Simulation summary

At the r2SCAN+rVV10 level, Br6 Ge1 Pb1 Rb2 (P2_1/c) shows a volume of 34.5 Å³ per atom.

According to r²SCAN, Cu1 Mg17 Zn11 (Cm) has a volume of 18.0 Å³ per atom.

According to r2SCAN+rVV10, I4 Li1 O12 Tl1 (P-1) has a volume of 15.1 Å³ per atom.

According to r2SCAN+rVV10, Au1 Br6 Cs2 Cu2 (C2/m) has a volume of 31.2 Å³ per atom.

At the r²SCAN level, Al1 Au1 S2 (Cc) shows a volume of 21.8 Å³ per atom.

At the r2SCAN+rVV10 level, C8H14K2O12 (P2_1/c) shows a volume of 9.5 Å³ per atom.

According to r²SCAN, Ag15 In4 Sn1 (P4/mmm) has a volume of 18.4 Å³ per atom.

At the r²SCAN level, Au1 Cu1 Pd6 (P4/mmm) shows a volume of 14.8 Å³ per atom.

According to r²SCAN, Bi3 In5 S12 (C2/m) has a volume of 23.5 Å³ per atom.

At the r²SCAN level, Al1 Ir2 Mg1 (P4/mmm) shows a volume of 14.0 Å³ per atom.

At the r2SCAN+rVV10 level, SbI3Cl8 (P-1) shows a volume of 31.1 Å³ per atom. Experimentally, it has a volume of 31.29 Å³/atom (diffraction).

According to r²SCAN, Ag1 Cr1 Hf1 S4 (Imma) has a volume of 20.4 Å³ per atom.

At the r²SCAN level, Na2 O6 Pt2 Zn1 (C2/m) shows a volume of 12.0 Å³ per atom.

According to r2SCAN+rVV10, C13H20O7 (P2_1) has a volume of 8.2 Å³ per atom.

At the r²SCAN level, Ge1 Ni3 Si2 Ti3 (P-62m) shows a volume of 13.2 Å³ per atom.

At the r2SCAN+rVV10 level, FrAuUTe3 (Cmcm) shows a volume of 36.0 Å³ per atom.